We ran DFT-PBE on orthorhombic inverse perovskite Ca₃GeO [Pnma] and found that its calculated bandgap is 0.21 eV. As measured, Ca3GeO (Imma) has an optical gap of 0.8 eV (from a Tauc plot for a direct gap, at room temperature, by diffuse reflectance, on a pressed powder). We ran DFT-HSE06 on AgAuS [Fddd] and found that its calculated bandgap is 0.78 eV. We ran DFT-HSE06 on vacancy-ordered double perovskite Rb2TiCl6 [Fm-3m] and found that its calculated bandgap is 3.46 eV. We ran DFT-HSE06 on Rb₃AuHg₂Pb₂ [C2/m] and found that its calculated bandgap is 0.32 eV. We ran DFT-HSE06 on LaI₃ [P6₃/m] and found that its calculated bandgap is 3.29 eV. When LaI3 (Cmcm) is measured, the band gap is 3.3 eV. We ran DFT-HSE06 on Ba2SbCl [Pnma] and found that its calculated bandgap is 1.16 eV. When Hf₃Zr₂CoSb₃ [P6₃/mcm] is calculated with r2SCAN+rVV10, the calculated bandgap is 0.00 eV. We ran DFT-HSE06 on CaCdO2 [Cmmm] and found that its calculated bandgap is 2.26 eV. Experiment gives Cd0.5Ca0.5O (alloy, Fm-3m) an optical gap of 2.83 eV. When LiAu(OH)2 [Pccm] is calculated with optB86b-vdW, the calculated bandgap is 0.96 eV. We ran DFT-r2SCAN on RbKTlGa₂ [I4/mmm] and found that its calculated bandgap is 0.45 eV. We ran DFT-r2SCAN on LiMgRuSn [F-43m] and found that its calculated bandgap is 0.00 eV. We ran r2SCANh on InAl4P5 [C2] and found that its calculated bandgap is 2.36 eV.